Simulation summary

According to LDA, ordered Si0.5Ge0.5 (space group C2/m, No. 12) (remark: doubtful: it includes the strain energy of another functional's geometry) has a ΔH_f of 0.02 eV atom⁻¹. At the PBEsol level, Al4Y (space group Imma, No. 74) shows a ΔH_f of -0.36 eV atom⁻¹. At the PET-MAD-S 1.6 (machine-learned potential) level, TiKRbCl6 (space group F-43m, No. 216) shows a ΔH_f of -2.11 eV atom⁻¹. At the PBE+D3(BJ) level, Cs3SbAsI9 (space group P3m1) (remark: doubtful: it includes the strain energy of another functional's geometry) shows a ΔH_f of -1.17 eV atom⁻¹. At the MACE-MPA-0 (machine-learned potential) level, NbSi6C7 (space group R3m) shows a ΔH_f of -0.19 eV atom⁻¹. At the PBEsol level, ScBi3O4Se2 (space group Amm2) shows a ΔH_f of -1.48 eV atom⁻¹. According to PBE, Au2PdPt12 (space group C2/m, No. 12) has a ΔH_f of 0.01 eV atom⁻¹. At the r2SCAN level, TlScS2 (space group P63/mmc, No. 194) shows a ΔH_f of -1.62 eV atom⁻¹. At the PBEsol level, PtTiSi2 (space group P21/m, No. 11) shows a ΔH_f of -0.64 eV atom⁻¹. According to PBEsol, Mg2Ca (space group P63/mmc, No. 194) has a ΔH_f of -0.12 eV atom⁻¹. Experiment gives Mg2Ca (P63/mmc) a formation enthalpy of -40.2 kJ/mol (Laves phase, 298 K, Sn solution calorimetry). According to SevenNet-0 (machine-learned potential), B1 strontium monoxide has a ΔH_f of -2.76 eV atom⁻¹. Measurements on it find a formation enthalpy of -592 kJ/mol, or -3.07 eV/atom (298 K). According to BLYP, CsCl-type TiRu (remark: doubtful: it includes the strain energy of another functional's geometry) has a ΔH_f of -0.71 eV atom⁻¹. As measured, TiRu (Pm-3m) has a formation enthalpy of -154 kJ/mol, or -0.798 eV per atom (by calorimetry).